Simulation summary

monoclinic ThY₂CaC₅ in P2/m; r2SCAN; volume: 17 Å³ per atom
SmCo2RuB2 in Cmmm; r2SCAN; volume: 12 Å³ per atom
cubic Tc₇Pu₄Ge₆ in Im3̄m; PBEsol; volume: 17 Å³ per atom
Li2MgZrO4 in I-4m2; r2SCAN; volume: 10 Å³ per atom
triclinic Mo₂W₄Y₅O₂₆ in P1̄; r2SCAN+U; volume: 14 Å³ per atom
ScMn2Co2Ni2Sb3 in I-4m2; r2SCAN; volume: 16 Å³ per atom
Ti2W3N6 in P63/mcm; r2SCAN; volume: 10 Å³ per atom
cubic AlAuHf in F4̄3m; r2SCAN; volume: 20 Å³ per atom
orthorhombic In₄CuNi₂₃Ta₂Te₄ in Amm2; r2SCAN; volume: 14 Å³ per atom
monoclinic IrSnZnMgSbO₈ in P2; HSE06; volume: 12 Å³ per atom
ZnSO4 in F-43m; r2SCAN; volume: 20 Å³ per atom; vs lab value: ZnSO4 (Pnma): volume = 11.48 Å³/atom (diffraction)
hexagonal GaFe₉Ge₂ in P6₃/mmc; r2SCAN; volume: 12 Å³ per atom
cubic PbGeClF₃ in P2₁3; r2SCAN+rVV10; volume: 19 Å³ per atom
orthorhombic SnBe₂GeAs₄ in P222₁; r2SCAN+rVV10; volume: 21 Å³ per atom
hexagonal holmium digallide (HoGa₂) in P6/mmm; HSE06; volume: 21 Å³ per atom; vs lab value: volume = 20.51 Å³/atom (diffraction)
triclinic Lu₈Si₄O₂₁ in P1; PBE0; volume: 13 Å³ per atom
I-copper tungsten selenide; r2SCAN+rVV10; volume: 23 Å³ per atom
triclinic ReNb₇Ta₇IrO₄₀ in P1; r2SCANh; volume: 18 Å³ per atom
orthorhombic Mg₃B₂N₄ in C222; HSE06; volume: 15 Å³ per atom
triclinic PdBi₁₄Br₁₆ in P1̄; r2SCAN+rVV10; volume: 34 Å³ per atom; vs lab value: volume = 35.04 Å³/atom (diffraction)
tetragonal GaCaSrPN₄ in I4̄; HSE06; volume: 13 Å³ per atom
cubic yttrium oxide in Ia3̄; r2SCAN+rVV10; volume: 15 Å³ per atom; vs lab value: volume = 14.87 Å³/atom (diffraction)
tetragonal platinum dibismuthide (PtBi₂) in I4/mmm; r2SCAN+rVV10; volume: 25 Å³ per atom; vs lab value: PtBi2 (Pa-3): volume = 25.08 Å³/atom (diffraction)
orthorhombic Cu₃Ba in Pmmn; r2SCAN; volume: 21 Å³ per atom